SrAg2Si2 (I4/mmm, tetragonal), ε_biax = +2% in the (001) plane by PBEsol → volume 20.0 Å³ per atom [measured: unstrained SrAg2Si2 (I4/mmm): volume = 20.11 Å³/atom (diffraction)]
KLiNb2O6 (R3, rhombohedral) by optB88-vdW → formation energy -2.71 eV per atom
MoS2, sheet, +1.5% uniaxial strain in its plane, at right angles to a shortest lattice vector by non-SCC DFTB+LJ (tight binding) → calculated smallest direct gap 1.568 eV
KYTi2O6 (Amm2) by r2SCAN (remark: doubtful) → mean electron effective mass 1.12 electron masses